First-principles data

PtZnGe2 (P-3m1) was studied in PET-OMAD-S (machine-learned potential) (remark: without LO-TO splitting), where its top optical phonon equals 248 cm⁻¹.

SnSiO4 (F-43m) was studied in LDA (remark: without LO-TO splitting), where its top optical phonon equals 1085 cm⁻¹.

tetragonal CaHfO2S (#123) (under 6 GPa pressure) was studied in GGA-PBE (remark: without LO-TO splitting), where its top optical phonon equals 587 cm⁻¹.

cubic Pb2NbZrO6 (#225) was studied in MACE-MPA-0 (machine-learned potential) (remark: without LO-TO splitting), where its top optical phonon equals 672 cm⁻¹.

cubic thorium hexaboride (#221) (-0.8% biaxial strain parallel to (001)) was studied in GGA-PBEsol (remark: without LO-TO splitting), where its top optical phonon equals 1385 cm⁻¹.

trigonal K2Sn2PSb (#156) was studied in GGA-PBE (remark: without LO-TO splitting), where its top optical phonon equals 260 cm⁻¹.

In the lab, InSb (F-43m) shows a highest zone-centre phonon of 179.6 cm⁻¹ (zincblende, 300 K, polarized micro-Raman). zinc-blende InSb (F-43m) was studied in GGA-PBE (remark: without LO-TO splitting), where its top optical phonon equals 165 cm⁻¹.

monoclinic AlGaP2S8 (#5) was studied in GGA-PBEsol (remark: without LO-TO splitting), where its top optical phonon equals 583 cm⁻¹.

Within PBEsol+D3, In4TeSe2S (P3m1) (remark: without LO-TO splitting) is found to have a top optical phonon of 259 cm⁻¹.

Within LDA, MnCoSe (F-43m) (on the lattice of MnCoTe) (remark: without LO-TO splitting) is found to have a top optical phonon of 191 cm⁻¹.

hexagonal Sc6BSnSi (#174) was studied in PET-OMat-S (machine-learned potential) (remark: without LO-TO splitting), where its top optical phonon equals 426 cm⁻¹.

monoclinic SnSiGe2O8 (#10) ([001], [010] shear strain component = +1.12%) was studied in rigid-ion Morse (force field) (remark: without LO-TO splitting), where its top optical phonon equals 957 cm⁻¹.

Experiment gives KNbO3 (orthorhombic perovskite, Amm2) a highest zone-centre phonon of 602 cm⁻¹ (ceramic, 300 K, Raman scattering). Within r2SCAN+D3(BJ)-ATM, KNbO3 (P4mm) (remark: without LO-TO splitting) is found to have a top optical phonon of 610 cm⁻¹.

trigonal BaMg2P2 (#164) (+2.4% biaxial strain parallel to (10-10)) was studied in GGA-PBE (remark: without LO-TO splitting), where its top optical phonon equals 286 cm⁻¹.

Experimentally, unstrained Mg (hcp, P63/mmc) has a highest zone-centre phonon of 7.23 THz (290 K, Γ3+ mode, from force-constant fit to measured phonon data). Within vdW-DF-cx, hcp Mg (P63/mmc) (-2.4% biaxial strain in the (11-20) plane) (remark: without LO-TO splitting) is found to have a top optical phonon of 268 cm⁻¹.

cubic FeNi (#221) (lattice parameters set to FePd values) was studied in GGA-PBEsol (remark: without LO-TO splitting), where its top optical phonon equals 119 cm⁻¹.